Computed values

Experiment gives unstrained ZnS (4-layer polytype, P63mc) a volume of 19.81 Å³/atom (diffraction). At the Stillinger-Weber (force field) level, 4H-ZnS (biaxially strained by -1.5% in the (0001) plane) shows a volume of 20 Å³/atom.

At the optB88-vdW+U level, tetragonal TiPbBa2O6 (P4mm) shows a volume of 15 Å³/atom.

When Ru (P63/mmc) is measured, the volume is 13.55 Å³/atom (diffraction). According to rSCAN, bcc Ru has a volume of 14 Å³/atom.

According to MACE-MPA-0 (machine-learned potential), trigonal In2AgNiPd (P3m1) (biaxially strained by +0.75% in the (0001) plane) has a volume of 19 Å³/atom.

Experimentally, Sr3BPO3 (P63/mmc) has a volume of 19.02 Å³/atom (diffraction). According to SevenNet-0 (machine-learned potential), hexagonal Sr3BPO3 (P63/mmc) has a volume of 20 Å³/atom.

According to rVV10, tetragonal Pb2SSe (P4/nmm) has a volume of 29 Å³/atom.

According to SevenNet-0 (machine-learned potential), rhombohedral SnCdO3 has a volume of 14 Å³/atom.

Experiment gives LuTaO4 (P2/c) at ambient pressure a volume of 11.92 Å³/atom (diffraction). At the SevenNet-l3i5 (machine-learned potential) level, M-type LuTaO4 (C2/c) (at 5 GPa) shows a volume of 12 Å³/atom.